DFT results

Calculations on AlTe (R-3m) (-1.5% biaxial strain in the (0001) plane) with PET-OMat-S+D3(BJ) (machine-learned potential) yield a volume of 29.9 Å³ per atom.

Calculations on GaIn3As2PSb (Pm) with PET-OMat-S (machine-learned potential) yield a volume of 29.1 Å³ per atom.

With PBEsol, we obtain for BeZn4SSe4 (R3m) a volume of 20.6 Å³ per atom.

Calculations on Ag2HgSiOTe3 (Cm) with PBEsol yield a volume of 27.4 Å³ per atom.

With PBEsol, we obtain for Y3Zn2CdIn6 (C2/m) a volume of 22.2 Å³ per atom.

Calculations on LaAuZn3 (I4mm) with PBEsol yield a volume of 19.5 Å³ per atom.

Calculations on C54 TiSi2 (Fddd) (+2.4% uniaxial strain along [001]) with r2SCAN yield a volume of 14.2 Å³ per atom. Experimentally, unstrained TiSi2 (Fddd) has a volume of 14.14 Å³/atom (diffraction).

Calculations on C5Si3 (Amm2) with HSE06 yield a volume of 9.6 Å³ per atom.

With PBEsol, we obtain for Zr3Ga (P63/mmc) a volume of 19.9 Å³ per atom.

With PBEsol, we obtain for TaNbVSi6 (P2) a volume of 13.8 Å³ per atom.

With PBEsol, we obtain for ScPtPdIn (F-43m) a volume of 17.1 Å³ per atom.

Calculations on Sc2Ti4C3 (C2/m) with HSE06 yield a volume of 14.3 Å³ per atom.

Calculations on NaCaAs (F-43m) with PBEsol yield a volume of 27.1 Å³ per atom.

Calculations on YCuGa5 (P4/mmm) with vdW-DF-C09 yield a volume of 17.9 Å³ per atom.

With r2SCAN, we obtain for CsKH2I4 (I422) a volume of 39.5 Å³ per atom.

With SOGGA11, we obtain for Ga7PSb6 (I-4m2) a volume of 27.6 Å³ per atom.

Calculations on 3R-WSe2 with PET-OMAD-S+D3(BJ) (machine-learned potential) yield a volume of 18.8 Å³ per atom. When WSe2 (P63/mmc) is measured, the volume is 20.26 Å³/atom (diffraction).

Calculations on Li3SbS4 (P-43m) with r2SCAN yield a volume of 21.7 Å³ per atom.

Calculations on SrMgAg2Si2 (P-3m1) with vdW-DF-cx yield a volume of 20.6 Å³ per atom.

Calculations on NaKAuAs (Ama2) with SCAN+rVV10 yield a volume of 25.7 Å³ per atom.

Calculations on Zr6AgIn (Pm-3) with r²SCAN+SOC yield a volume of 21.8 Å³ per atom.

Calculations on AuCuGa2O4 (P-6m2) with MACE-MPA-0 (machine-learned potential) yield a volume of 12.1 Å³ per atom.

With PBEsol, we obtain for SrMgCuZn (R3m) a volume of 23.5 Å³ per atom.

With r²SCAN+rVV10, we obtain for Bi2SbAsSe2Te4 (Pm) a volume of 31.1 Å³ per atom.

Calculations on HgScAu2Si2 (Amm2) with HSE06 yield a volume of 18.3 Å³ per atom.

With mBEEF, we obtain for InBN2 (P-4m2) (+3% uniaxial strain along [001]) a volume of 10.1 Å³ per atom.

Calculations on LaPtAs (P6_3/mmc) with mBEEF yield a volume of 22.1 Å³ per atom.

Calculations on ZrNi2Si2 (I4/mmm) (+0.75% uniaxial strain along [001]) with HSE06 yield a volume of 13.5 Å³ per atom. Measurements on unstrained ZrNi2Si2 (I4/mmm) find a volume of 13.61 Å³/atom (diffraction).

With HSE06, we obtain for InGdPtGe2 (I-4m2) a volume of 20.1 Å³ per atom.

With optB88-vdW, we obtain for CO2 (C2) a volume of 9.3 Å³ per atom. When CO2 (Pa-3) is measured, the volume is 14.82 Å³/atom (150 K, diffraction).

With PET-MAD-S 1.6 (machine-learned potential), we obtain for Pb2Sn2HgSe5 (Cm) a volume of 28.6 Å³ per atom.

With PBEsol, we obtain for CsAg2RhF6 (R-3) (-0.8% uniaxial strain along [11-20]) a volume of 17.4 Å³ per atom.